r²SCAN gives the (511) surface of Zn12As7Te2 (C2/m) a surface energy of 0.46 J/m2.
r²SCAN+rVV10 predicts that InGeAsS (P6_3mc, no. 186) has a volume of 25.1 Å³/atom.
r²SCAN gives Np4Tc7Ge6 (Im-3m, no. 229) a calculated band gap of 0.00 eV.
the study of adsorption in HSE06 (starting from r²SCAN+rVV10's structures) predicts that a (011) slab of Li2PaBr6 (Pnnm, no. 58) (slab: large) has an adsorption energy of CO by HSE06 of -0.17 eV.
HSE predicts that TmAlO3 (Pnma) has a volume of 9.9 Å³/atom.
r²SCAN predicts that ZrPd16Au8Zn11Al12 (P-3m1, no. 164) has a volume of 14.9 Å³/atom.
HSE predicts that LiGe3P3 (P4/m, no. 83) has a calculated band gap of 1.76 eV.
r²SCAN predicts that CoCuBeSi (F-43m, no. 216) has a density of 6.55 g/cm³, an energy above competing phases of 146 meV/atom, a cohesive energy of 4.44 eV/atom and a states at Fermi level of 0.40 per eV per atom.
r²SCAN predicts that MoSi14PN32 (P1, no. 1) has a volume of 7.5 Å³/atom.
BEEF-vdW, on RPBE's structures gives the (110) surface of Pd2B (Pnnm) an adsorption energy of H by BEEF-vdW of -0.06 eV, an adsorption energy of S by BEEF-vdW of -1.00 eV and an adsorption energy of H less that of S by BEEF-vdW of 0.93 eV.
r²SCAN predicts that antifluorite Mg2Sn (Fm-3m) has a density of 3.60 g/cm³, an energy above competing phases of -65 meV/atom and a cohesive energy of 2.49 eV/atom. In experiments on it, the density is 3.6 g/cm³ (antifluorite).
HSE predicts that α-PbO2-type GeO2 has a calculated least direct gap of 3.89 eV and a calculated band gap with spin-orbit coupling of 3.89 eV. In the lab, GeO2 (rutile, P42/mnm) shows a band gap of 4.68 eV (10 K, optical absorption).
r²SCAN predicts that Ca2Al2O5 (Ima2, no. 46) has a net magnetic moment of 0.00 μB/atom.
r²SCAN predicts that Er6RuPd2 (P-62m, no. 189) has a formation energy of -0.58 eV/atom.
r²SCAN+rVV10 predicts that a (10-1) slab of Sb3AsS4Br4 (P1, no. 1) has a surface energy of 0.20 J/m2.
r²SCAN gives NaSiBO4 (P1, no. 1) a volume of 10.2 Å³/atom. Experimentally, NaSiBO4 (P63) has a volume of 10.25 Å³/atom (diffraction).